Simulation summary

crystal, symmetry, case, functional, result, lab value
GaInPAs, Pmm2, at 1 GPa, B1WC, computed smallest direct gap 1.193 eV, -
stannite CZTS, -, [110] axis strained uniaxially by +1.5%, hybrid DFT (HSE06), "computed smallest direct gap 1.266 eV; energy relative to the unstrained cell 0.987 meV/atom; uniaxial stress, positive in tension 1.302 GPa", -
SnCdBeGeP4, I-4, in the BeCdSnSiP4 lattice, hybrid DFT (HSE06), computed smallest direct gap 1.811 eV, -
ScY3O6, R-3, (10-10)-plane biaxial strain: +0.75%, hybrid DFT (HSE06), "computed smallest direct gap 6.138 eV; energy relative to the unstrained cell 1.207 meV/atom; mean in-plane stress, positive in tension 2.024 GPa", -
chalcopyrite copper aluminum disulfide, I-42d, -, hybrid DFT (HSE06), computed smallest direct gap 3.195 eV, "band gap = 3.49 eV (300 K, optical)"
C4H8N2O4, C2/m, shear strain of +3.6% between the [100] and [010] directions, DD-RSH-CAM, computed smallest direct gap 7.260 eV, -
SnThTe3, P2_1/m, -, DFT (PBEsol), computed smallest direct gap 0.673 eV, -
Pb4SrSe4S, Immm, "under biaxial strain of -3% in the (100) plane, other dimensions fixed", DFT (PBEsol), computed smallest direct gap 0.565 eV, -